First-principles data

Calculations on SmMn4Ni6Ga2 (P4/nmm) with PBE yield an E_f of -0.16 eV per atom.
With MACE-MPA-0 (machine-learned potential), we obtain for Mg4HfSiO8 (C2/m) a bulk modulus B of 146 GPa.
With PET-OMat-S+D3(BJ) (machine-learned potential), we obtain for 6H-carborundum (P63mc) (-1% biaxial strain in the (0001) plane) an atomic volume of 10.1 Å^3/atom. Experimentally, unstrained SiC (6-layer polytype, P63mc) has a volume of 10.36 Å³/atom (diffraction).
Calculations on Mg3Zn2CdS3Se3 (P31m) (+2.4% uniaxial strain along [0001], other dimensions held) with HSE06@PBE yield a calculated minimum direct band gap of 2.674 eV.
Calculations on ordered Ba0.5Ca0.5NbO3 (P4/mmm) (+1.5% biaxial strain in the (110) plane) with SCAN yield a DOS within ~0.2 eV of EF of 0.256 states/eV per atom.
With PBEsol, we obtain for bismuth tungsten oxide (Aea2) (+0.8% uniaxial strain along [001]) a ΔE vs. the undeformed cell of 0.313 meV atom⁻¹ and a uniaxial stress (+ tensile, − compressive) of 1.111 GPa.
With PBE+D3(BJ), we obtain for Bi6TeSe5 (P3m1) (-1% biaxial strain in the (0001) plane) a relative change in the (0001) interplanar spacing of 1.182 %.
With PBE, we obtain for Sr3ZrTi2O9 (P4/mmm) (+2.4% biaxial strain in the (001) plane) a relative change in the (001) interplanar spacing of -1.196 %.
With GW (G0W0 from PBE), we obtain for ordered Si0.625Ge0.375 (P-43m) (at 1.5 GPa) a calculated band gap of 0.88 eV.
With PBEsol, we obtain for α-hafnium metal a lowest zone-center optical phonon frequency (negative if imaginary) of 78.39 1/cm.
With LDA, we obtain for WN (I4/mmm) (+1.2% biaxial strain in the (001) plane) an atomic volume of 11.5 Å^3/atom. In experiments on unstrained WN (P-6m2), the volume is 10.23 Å³/atom (diffraction).
With PBE, we obtain for Mn2O3 (Cmcm) a magnetization M of 1.53 Bohr magnetons per atom.
With PBE, we obtain for NaCuClI (R3m) (at 2 GPa) (remark: doubtful) an atomic volume of 25.7 Å^3/atom.
Calculations on fluorite-type cobalt disilicide with PBEsol yield a length of lattice vector a of 5.313 Å, a crystallographic density Dx of 5.097 g/cm3, a mean NN distance of 2.301 Å and a minimum pair distance r_min around Co sites of 2.301 Å. Measurements on CoSi2 (Fm-3m) find a = 5.365 Å (cubic) and a density of 4.94 g/cm³ (cubic, theoretical density).
Calculations on HfSSe (P2/m) (-0.5% uniaxial strain along [001]) with PET-OMat-S+D3(BJ) (machine-learned potential) (remark: without LO-TO splitting) yield a highest optical phonon frequency at Γ of 313 1/cm.
Calculations on ThCr2Si2-type BaPd2As2 (+3.6% biaxial strain in the (001) plane, other dimensions held) with PBEsol yield a mean NN distance of 2.773 Å and a minimum distance from As to its nearest neighbors of 2.594 Å.
Calculations on Nb2TaCN2 (I4mm) with SevenNet-l3i5 (machine-learned potential) yield a lowest zone-center optical phonon frequency (negative if imaginary) of 82.18 1/cm.
Calculations on VTaO4 (Cmc21) with PET-OMat-S (machine-learned potential) yield a lowest zone-center optical phonon frequency (negative if imaginary) of -68.27 1/cm.
With PBE+D3(BJ), we obtain for B4N3P (Pmm2) an E_f of -0.52 eV per atom.
With vdW-DF-C09, we obtain for ordered Zr0.5Ti0.5Br1.5Cl1.5 (P31m) (+1% biaxial strain in the (0001) plane) an atomic volume of 25.7 Å^3/atom.
With PET-MAD-S 1.6 (machine-learned potential), we obtain for ordered NiGe0.5Si0.5 (Pmc21) (-1.5% biaxial strain in the (001) plane) an atomic volume of 12.4 Å^3/atom.
Calculations on ScMg2 (I41/amd) with PBE yield an E_f of 0.00 eV per atom.
With revTPSS, we obtain for InGaNAs (P3m1) (+1.2% uniaxial strain along [1-100]) (remark: doubtful: it includes the strain energy of another functional's geometry) a ΔE vs. the undeformed cell of 0.724 meV atom⁻¹.
Calculations on TaTi2VSi4 (Pmm2) with BLYP (remark: doubtful: the k-mesh, or the interpolation on it, may be too coarse) yield a DOS within ~0.2 eV of EF of 0.595 states/eV per atom.
With PBEsol, we obtain for Sc3AlN4 (Pm) (on the lattice of In3AlN4) (remark: doubtful) a hole effective mass (harmonic mean over directions) of 2.494 mₑ.
With PBEsol, we obtain for Co3Ir2Si10 (R-3m) a bulk modulus B of 190 GPa.
Calculations on MoSiC2 (P-4m2) with PBEsol yield a DOS within ~0.2 eV of EF of 0.667 states/eV per atom and an average band velocity magnitude at EF of 3.919 10⁵ m/s.
With PET-OMAD-S+D3(BJ) (machine-learned potential), we obtain for dialuminum triselenide (P61) an atomic volume of 22.9 Å^3/atom. Measurements on Al2Se3 (Cc) find a volume of 24.63 Å³/atom (diffraction).
With LDA, we obtain for BaMg2Bi2 (P-3m1) a lowest zone-center optical phonon frequency (negative if imaginary) of 52.33 1/cm.
With PBE+D3(BJ), we obtain for ordered Hf0.5Zr0.5Se1.5Te1.5 (Pm) a mean distance between the Te site and its first-shell neighbors of 2.922 Å.
Calculations on Ga4Al3As7 (Cm) (Cm order with 52% unlike pairs) with r2SCAN yield an E_f of -0.53 eV per atom.
With r2SCAN+rVV10, we obtain for ScGaS3 (P3m1) an atomic volume of 21.4 Å^3/atom.